Simulation summary

Crystal  Space group  Case  experimental value  Method  Remark  Result
Cd3Zn4Se7  R3m  -  -  HSEsol+SOC  -  theoretical smallest direct gap 1.516 eV
In2Sr3O5Se  P4/mmm  -  -  HSE12s  -  theoretical smallest direct gap 2.085 eV; shear modulus (Hill average) 31.35 GPa; Young's modulus (Hill average) 84.37 GPa; elastic constant C11 166.5 GPa; elastic constant C12 121.4 GPa; elastic constant C13 49.43 GPa
Ag2SbGaO4  P-3m1  -  -  DFT-HSE06  -  theoretical smallest direct gap 1.925 eV; shear modulus (Hill average) 26.26 GPa; Young's modulus (Hill average) 73.11 GPa; elastic constant C11 130.6 GPa; elastic constant C12 75.37 GPa; elastic constant C13 89.33 GPa
rock-salt ScN  -  +4.5% [111] uniaxial strain, lateral dimensions fixed  unstrained ScN (rock-salt, Fm-3m): smallest direct gap = 2.1 eV  DFT-HSE06  -  theoretical smallest direct gap 1.913 eV; energy relative to the unstrained cell 32.33 meV/atom; uniaxial stress, positive in tension 20.01 GPa
MgAl2O4  Cmcm  -  -  evGW0@r²SCAN  -  theoretical smallest direct gap 8.647 eV
orthorhombic tridymite (SiO2)  C2221  -  SiO2 (P42/mnm): optical gap = 8.75 eV (single crystal, 290 K, optical absorption threshold)  mBJ  -  theoretical smallest direct gap 9.072 eV
Sn2ZrSiO6  R3  -  -  rVV10  -  theoretical smallest direct gap 2.896 eV
trigonal AgC2N3  P3_121  under uniaxial strain of +2% in the [1-100] direction  -  LC-ωPBE+SOC  -  theoretical smallest direct gap 9.698 eV
ordered ZnS0.5Se0.5  R3m  -  -  DD-RSH-CAM  -  theoretical smallest direct gap 3.079 eV
CsMg2Cd2As3  Pmmm  -  -  DFT-HSE06  -  theoretical smallest direct gap 1.346 eV
ordered Mg0.8Hg0.2S0.4Se0.6  R3m  strained +2.4% in shear between [11-20] and [0001]  -  BEEF-vdW  -  theoretical smallest direct gap 0.853 eV
ordered MgS0.25Se0.5Te0.25  R3m  -  -  DFT-r2SCAN  -  theoretical smallest direct gap 2.091 eV
HfZr4S10  C2/m  -  -  GW (G0W0@r²SCAN)  -  theoretical smallest direct gap 2.024 eV
SnLiN  P6_3mc  cell parameters taken from LiGeN  -  r²SCAN+D3(BJ)  -  theoretical smallest direct gap 1.408 eV
NbKTe2  P-6m2  -  -  SCAN0  -  theoretical smallest direct gap 1.784 eV
GeSiN2O  Cm  ε_biax = +1.5% in the (001) plane  -  DFT-HSE06  -  theoretical smallest direct gap 5.330 eV
SnGeSiO6  P312  -  -  revPBE0  -  theoretical smallest direct gap 5.003 eV
scheelite WCaO4  -  strained +2.25% in shear between [001] and [110]  -  optB88-vdW  -  theoretical smallest direct gap 4.184 eV
TiSi3C4  Amm2  biaxially strained by +2% in the (001) plane, cell otherwise fixed  -  M08-SO  -  theoretical smallest direct gap 5.077 eV
AlGaBP3  P3m1  ε_biax = +1.5% in the (0001) plane  -  DFT-PBEsol  -  theoretical smallest direct gap 0.949 eV
ordered NaGaS0.5Se1.5  C2  -  -  HISS  -  theoretical smallest direct gap 3.563 eV; hole mass (harmonic mean over directions) 0.572 m_e; shear modulus (Hill average) 13.15 GPa; Young's modulus (Hill average) 35.09 GPa; Poisson's ratio (Hill average) 0.334; longitudinal speed of sound in a polycrystal 3.764 km/s
Ga2CdSe2  R-3m  -  -  DFT-r2SCAN  -  theoretical smallest direct gap 0.856 eV
SnSrTe2  Cm  -  -  DFT (LDA)  -  theoretical smallest direct gap 0.798 eV
ZrOSe  P4/nmm  -  -  DFT-HSE06  -  theoretical smallest direct gap 1.320 eV
GaAgSe2  P4_2/m  -  GaAgSe2 (chalcopyrite, I-42d): band gap = 1.83 eV (300 K)  DFT-r2SCAN  -  theoretical smallest direct gap 2.763 eV
In2CdGeSbAs3  Cm  +1.5% [010] uniaxial strain, lateral dimensions fixed  -  PBEsol+D3(BJ)  doubtful: the gap is so narrow that the bands may be crossed or inverted  theoretical smallest direct gap 0.068 eV
ordered In0.8Al0.2As  R3m  -  -  DFT-HSE06  -  theoretical smallest direct gap 0.683 eV
ordered Mg0.5Cd0.25Zn0.25O  P-4m2  biaxially strained by +3% in the (001) plane, cell otherwise fixed  -  sX-LDA  -  theoretical smallest direct gap 2.608 eV
RhNaS2  P-3m1  +2% [11-20] uniaxial strain, lateral dimensions fixed  -  PBE0  -  theoretical smallest direct gap 2.946 eV
CsGaTe2  P-1  -  -  DFT-HSE06  -  theoretical smallest direct gap 2.608 eV; hole mass (harmonic mean over directions) 0.601 m_e
alpha-V2Zn2O7  -  strained +2.25% in shear between [010] and [100]  -  HISS  -  theoretical smallest direct gap 4.793 eV
tetragonal NbKO3  -  -  -  DFT-HSE06  -  theoretical smallest direct gap 3.831 eV